1. HfAg2Tl2Se4 (P42/nnm): r²SCAN+rVV10 cell volume per atom 27.8 Å³ per atom
2. TbAgTe2 (P-421m): r²SCAN+rVV10 cell volume per atom 29.4 Å³ per atom
3. La13Sm3Mg4Cu4 (R3m): DFT-r2SCAN cell volume per atom 31.1 Å³ per atom
4. CuLiRb2Te2 (P-4m2): DFT-PBE cell volume per atom 31.2 Å³ per atom
5. double perovskite UCaSr2O6: DFT-r2SCAN cell volume per atom 15.2 Å³ per atom
6. orthorhombic GaAgSe2: DFT-PBE cell volume per atom 25.8 Å³ per atom; vs expt.: GaAgSe2 (I-42d): volume = 24.26 Å³/atom (diffraction)
7. Be2NiZr (Cmcm): DFT-r2SCAN cell volume per atom 12.4 Å³ per atom
8. CoFeMn (Pnma): DFT-r2SCAN cell volume per atom 12.4 Å³ per atom